Within B3LYP, hexagonal GdAgGe (space group P-62m) is found to have a spin moment at the Gd site of 7.10 μ_B.

Within RPBE, NASICON-type RbTi<sub>2</sub>(PO<sub>4</sub>)<sub>3</sub> is found to have a formation energy per atom of -2.39 eV/atom.

Gd2CuO4 (space group I4/mmm) was studied in r2SCAN+D3, where its unit cell dimension a equals 3.868 angstrom and its c equals 11.799 angstrom. In experiments on it, a = 3.89, c = 11.85 Å (tetragonal).

Within DFT-PBE, LuNi2B2C (space group I4/mmm) is found to have an average volume per atom of 10.6 Å³/atom.

Within r2SCAN0, monoclinic Na<sub>2</sub>CdSnS<sub>4</sub> (space group C2) (on the r2SCAN+rVV10 structure) is found to have a theoretical band-gap energy of 3.92 eV.

triclinic La<sub>4</sub>Cu<sub>6</sub>MnS<sub>10</sub> (space group P-1) was studied in rVV10, where its average volume per atom equals 19.9 Å³/atom. In the lab, it shows a volume of 19.36 Å³/atom (diffraction).

triclinic NbBr<sub>5</sub> (space group P-1) (on the r2SCAN+rVV10 structure) was studied in G0W0@r2SCAN, where its theoretical min. direct gap equals 3.05 eV.

Within DFT-r2SCAN, spinel Na<sub>2</sub>WO<sub>4</sub> is found to have a high-frequency dielectric constant ε<sub>∞</sub> of 2.73.

EuZn2P2 (space group P-3m1) was studied in PBE0, where its formation energy per atom equals -0.83 eV/atom.

Within DFT-PBE, EuVO4 (space group I41/amd) is found to have a formation energy per atom of -2.75 eV/atom.

Within OFR2, Ti2AlC MAX phase (space group P63/mmc) is found to have a formation energy per atom of -0.80 eV/atom.

C-type Gd<sub>2</sub>O<sub>3</sub> was studied in AM05, where its spin moment at the Gd site equals 6.78 μ_B.